{"compound": "Zr6Sn2O", "space_group": "P4/mnc", "system": "Hf substituting for Zr (13-fold site), 1 in 24", "method": "hybrid DFT (HSE06)", "mean density of states in a window of roughly ±0.4 eV centred on EF [states/eV per atom]": 0.474}
{"compound": "Nb5Al", "space_group": "Cmmm", "system": "(010) surface, 20.4 Å film", "method": "DFT (PBEsol)", "E_vac − EF [eV]": 4.8}
{"compound": "Y3CoTe(010) surface", "space_group": "#11", "system": "3.9 Å thick film", "method": "DFT (r2SCAN)", "E_vac − EF [eV]": 2.7}
{"compound": "Sr4Ca3Zn2", "space_group": "#12", "method": "WC", "remark": "doubtful: it includes the strain energy of another functional's geometry", "formation enthalpy [eV atom⁻¹]": 0.0}
{"compound": "LaNi2SnP", "space_group": "P4/nmm", "system": "(100) surface, 10.6 Å film", "method": "DFT (PBEsol)", "γ_surf [J/m2]": 1.2}
{"compound": "Pd2Au4In3(001) surface", "space_group": "#15", "system": "5.1 Å thick film", "method": "DFT (r2SCAN)", "γ_surf [J/m2]": 0.7}
{"compound": "baddeleyite-type TaNO", "system": "Te_Ta, dopant: Te, 25%", "method": "WC", "calculated maximum gap around the Fermi energy [eV]": 0.507, "calculated E_gap (HOMO-LUMO) [eV]": 0.000, "experimental value": "undoped TaNO (P21/c): band gap 2.4 eV (powder, diffuse reflectance)"}
{"compound": "FePdNi4(100) surface", "space_group": "#12", "system": "15.1 Å thick film", "method": "DFT (r2SCAN)", "mean density of states in a window of roughly ±0.2 eV centred on EF [states/eV per atom]": 0.748, "spin polarisation near the Fermi level [%]": -62.52, "maximum local spin moment [Bohr magnetons]": 3.227}
{"compound": "HfZr2Rh2NiAl3", "space_group": "#8", "system": "V_Al^{0} (site 1 of 2), vs. pure elements, 27 atoms/cell", "method": "DFT (PBEsol)", "E_form [eV]": 2.9}
{"compound": "YZrN2", "space_group": "#166", "system": "Ti_Zr, 1-in-7 replacement", "method": "DFT (r2SCAN)", "substitution energy [eV]": 0.7}
{"compound": "Sn4S3Se2Te3", "space_group": "P3m1", "system": "neutral Sn vacancy (site 2 of 4), 36-atom cell, from the pure elements", "method": "rVV10", "remark": "doubtful: a reported test of magnetic order or of stability may not show what is said of it", "E_form [eV]": 0.5}
{"compound": "K2NaCuF6 elpasolite", "method": "hybrid DFT (HSE06)", "remark": "not the ground state", "net magnetic moment μ [μB per atom]": 0.2}
{"compound": "Mn3Fe8Si5", "space_group": "Pm-3m", "method": "DFT (PBEsol)", "single-crystal elastic constant C44 [GPa]": 183.2, "maximum local spin moment [Bohr magnetons]": 2.469, "Poisson's ratio (Voigt–Reuss–Hill average)": 0.301}
{"compound": "ordered Ca3Ga0.5Al0.5(100) surface", "space_group": "#139", "system": "13.1 Å thick film", "method": "vdW-DF3-opt1", "remark": "doubtful", "mean density of states in a window of roughly ±0.2 eV centred on EF [states/eV per atom]": 0.932}
{"compound": "ordered Ta0.6Nb0.4W", "space_group": "#10", "system": "W_Ta^{0} (next to 1 Nb, 3 Ta and 4 W), vs. pure elements, 40 atoms/cell", "method": "MACE-MPA-0 (machine-learned potential)", "E_form [eV]": -0.1}
{"compound": "chalcopyrite AgAlS2", "method": "rSCAN", "V/N [A^3/atom]": 21, "experimental value": "volume 20.80 Å³/atom (diffraction)"}
{"compound": "TiSi(010) surface", "space_group": "#65", "system": "6.2 Å thick film", "method": "DFT (LDA)", "E_vac − EF [eV]": 3.8}
{"compound": "A15 Ta3Pt", "system": "Cu_Pt, 1-in-8 replacement", "method": "DFT (r2SCAN)", "substitution energy [eV]": 2.0}
{"compound": "CaRhBi(010) surface", "space_group": "#62", "system": "7.0 Å thick film", "method": "r²SCAN+SOC", "E_vac − EF [eV]": 3.6}
{"compound": "Ti3IrRh2(101) surface", "space_group": "#123", "system": "8.4 Å thick film", "method": "HISS", "remark": "doubtful: it includes the strain energy of another functional's geometry", "γ_surf [J/m2]": 2.3}
{"compound": "pyrite LiO2", "method": "rev-vdW-DF2", "calculated energy band gap [eV]": 0.0}
{"compound": "SiS2", "system": "Ga substituting for Si in a sheet, 11.1% Ga", "method": "WC", "E_vac − EF [eV]": 6.3}
{"compound": "La2Rh3Ge", "space_group": "R-3m", "system": "In substituting for Ge, 1 in 4", "method": "HSE12", "mean density of states in a window of roughly ±0.4 eV centred on EF [states/eV per atom]": 0.359}
{"compound": "MgBi4O8", "space_group": "P-1", "system": "F substituting for O (next to 3 Bi), 1 in 16", "method": "DFT (PBEsol)", "remark": "doubtful: the moment doesn't fit the electron count, so bands are partly filled on this k-mesh", "total spin magnetic moment of the cell [Bohr magnetons]": 0.555, "maximum local spin moment [Bohr magnetons]": 0.098}